Calculations on Ag1 Au3 Sb1 in C2/c, monoclinic with DFT-r2SCAN yield a θ_D from the mean sound velocity of 93.87 K.
Calculations on Hf2 In1 V1 in P4/mmm, tetragonal ((001) in-plane biaxial strain of +1%) with N12 yield a density of states N(E) averaged over approximately E_F ± 0.2 eV of 1.076 states/eV per atom, an average Fermi velocity of 2.774 10⁵ m/s, an E_strain of 1.700 meV/atom and a mean biaxial stress (tension positive) of 1.224 GPa.
With DFT-r2SCAN, we obtain for Al2 Cd1 Cu4 Te8 Zn1 in Amm2, orthorhombic ((001) in-plane biaxial strain of -0.5%) an a-axis lattice constant of 8.490 Å, a lattice parameter b of 8.475 Å, a unit-cell parameter c of 12.32 Å, a ρ of 5.644 g/cm3, an average nearest-neighbor distance ⟨d_NN⟩ of 2.593 Å and a minimum first-shell distance around Cd of 2.790 Å.
With DFT-r2SCAN, we obtain for Fr2CuCl5 in P4/mmm (+0.75% biaxial strain in the (001) plane) an a-axis lattice constant of 7.356 Å, a unit-cell parameter c of 5.128 Å, a ρ of 4.111 g/cm3, an average nearest-neighbor distance ⟨d_NN⟩ of 2.668 Å, a minimum first-shell distance around Cl of 2.289 Å and a distance from Cl to its farthest first-shell neighbor of 2.564 Å.
Calculations on La2 Pt5 Si2 in P4/mmm, tetragonal with SevenNet-0 (machine-learned potential) yield a C44 of 32.30 GPa, a Poisson's ratio (Voigt–Reuss–Hill average) of 0.403, a longitudinal wave speed c_L in a polycrystal of 3.617 km/s, a v_t (polycrystal) of 1.456 km/s and a θ_D from the mean sound velocity of 184.9 K.
Calculations on Au1 In4 Pd5 in Immm, orthorhombic with MACE-MPA-0 (machine-learned potential) yield an incompressibility of 90 GPa.
Calculations on B-tantalum pentoxide in C2/c, monoclinic ((001) in-plane biaxial strain of +1.5%, no out-of-plane cell relaxation) with DFT-HSE06 yield a calculated smallest valence-to-conduction band gap at the same k-point of 4.673 eV, an E_strain of 5.676 meV/atom and a mean biaxial stress (tension positive) of 5.400 GPa. In the lab, unstrained Ta2O5 (Amm2) shows a band gap of 4.0 eV (powder, diffuse reflectance).
With SevenNet-0 (machine-learned potential), we obtain for Cd3 Se3 Te2 Zn2 in R3m, rhombohedral a wavenumber of the lowest-lying optical phonon at the Brillouin zone centre (negative if imaginary) of 22.61 1/cm.
With HSE06+D3(BJ), we obtain for C12H12Br4CuN2 in P-1 (on the lattice of C12H12Cl4CuN2) (remark: doubtful: a missing or small moment may come from starting with too little spin, or none) a calculated band gap of 0.00 eV.
With DFT-PBEsol, we obtain for Rb3TcO4 in I-42m (+2% uniaxial strain along [100], other dimensions held) an electron band mass of 1.49 m_e.
With DFT-r2SCAN, we obtain for Re2 V1 in Fd-3m, cubic a density of states N(E) averaged over approximately E_F ± 0.2 eV of 0.704 states/eV per atom, a spin polarization around the Fermi energy of -13.88 % and a max. atomic spin moment m_s of 1.590 Bohr magnetons.
With DFT-PBEsol, we obtain for ScVFe2C in P4/mmm (remark: doubtful) a density of states N(E) averaged over approximately E_F ± 0.2 eV of 1.310 states/eV per atom.
Calculations on Hf4 Se5 Te5 Ti1 in P3m1, trigonal (under uniaxial strain of -1.5% in the [1-100] direction) with rev-vdW-DF2 yield a volume of 26.5 Å³ per atom.
With SG4, we obtain for Bi2 Ca5 O1 Se1 in P4/mmm, tetragonal a volume of 26.3 Å³ per atom.
Calculations on Mn1 Te4 Ti1 in C2/m, monoclinic (external pressure of 8 GPa) with r²SCAN+rVV10 yield an a-axis lattice constant of 13.49 Å, a lattice parameter b of 3.700 Å, a unit-cell parameter c of 6.317 Å, a ρ of 7.288 g/cm3, an average nearest-neighbor distance ⟨d_NN⟩ of 2.665 Å and a minimum first-shell distance around Ti of 2.693 Å.
Calculations on Ca2LaInS4 in P2/m with SCAN+rVV10 yield a volume of 25.3 Å³ per atom.
Calculations on Mg3Hg2Se2Te3 in Imm2 with vdW-DF-C09 yield a hole conductivity effective mass (directional harmonic mean) of 0.343 m_e.
Calculations on Ge1 S1 Se3 Sn1 in P21/m, monoclinic with MVS yield a calculated band gap of 0.96 eV.
With MACE-MPA-0 (machine-learned potential), we obtain for Al6 La1 Lu1 Mn2 in Fm-3m, cubic a formation energy from the elements of -0.25 eV per atom.
With DFT-PBEsol, we obtain for LaC2 (lanthanum dicarbide) in Fm-3m, cubic (at the lattice parameters of LaN2) a density of states N(E) averaged over approximately E_F ± 0.2 eV of 0.862 states/eV per atom and an average Fermi velocity of 5.166 10⁵ m/s.
With OFR2, we obtain for MnP-type zirconium monotelluride in Pnma, orthorhombic a volume of 24.1 Å³ per atom. Measurements on ZrTe (Pnma) find a volume of 24.20 Å³/atom (293 K, diffraction).
With DFT-r2SCAN, we obtain for Ti2Cr2C3 in R-3m (remark: doubtful: a missing or small moment may come from starting with too little spin, or none) a volume of 10.2 Å³ per atom.
Calculations on Mn3 Sn1 in Fm-3m, cubic (under uniaxial strain of -1.5% in the [001] direction) with rVV10 (remark: not the ground state; doubtful) yield a density of states N(E) averaged over approximately E_F ± 0.2 eV of 0.777 states/eV per atom, an average Fermi velocity of 1.682 10⁵ m/s, a spin polarization around the Fermi energy of 96.71 %, a max. atomic spin moment m_s of 3.013 Bohr magnetons, a MAE (positive for easy axis) of -0.016 meV/atom and a MAE per unit volume (positive for easy-axis anisotropy) of -0.185 MJ/m³. In experiments on unstrained Mn3 Sn1 (hexagonal, AB-stacked breathing kagome, P63/mmc), the ordered moment is 3 μB (for Mn, neutron diffraction).
Calculations on Cr8 Hf2 Ta1 W1 in P-4m2, tetragonal with MACE-MPA-0 (machine-learned potential) yield a formation energy from the elements of -0.08 eV per atom.
Calculations on Sr3HfTiMnO9 in P3m1 (on the lattice of Ba3HfTiMnO9) with mTASK yield a magnetic moment per atom of 0.20 μ_B/atom.
Calculations on Pd2Ge3Si in Aem2 with DFT-PBEsol yield a formation energy from the elements of -0.28 eV per atom.
Calculations on Bi2 Li1 O6 Os1 in R3, rhombohedral with DFT-PBEsol yield an a-axis lattice constant of 5.612 Å, a unit-cell parameter c of 13.82 Å, a ρ of 9.397 g/cm3 and an average nearest-neighbor distance ⟨d_NN⟩ of 2.055 Å.
Calculations on Al1 P1 S1 Si1 in P3m1, trigonal with DD-RSH-CAM yield a calculated band gap of 2.02 eV.
Calculations on As2 Ca1 Pd2 Y1 in P-3m1, trigonal with DFT-PBEsol yield a volume of 20.2 Å³ per atom.
With DFT-HSE06, we obtain for AlAsO4 (aluminum arsenate) in C2221, orthorhombic a volume of 16.2 Å³ per atom. Experiment gives AlAsO4 (P3121) a volume of 13.61 Å³/atom (173 K, diffraction).
With PET-OMat-S (machine-learned potential), we obtain for CoNb2O6 (cobalt niobate) in C2/m, monoclinic a volume of 12.8 Å³ per atom. In the lab, CoNb2O6 (Pbcn) shows a volume of 11.32 Å³/atom (diffraction).
With DFT (LDA), we obtain for Au2 Sb2 Sn1 in R-3m, rhombohedral ((0001) in-plane biaxial strain of -1.5%) (remark: doubtful) an E_strain of 1.408 meV/atom.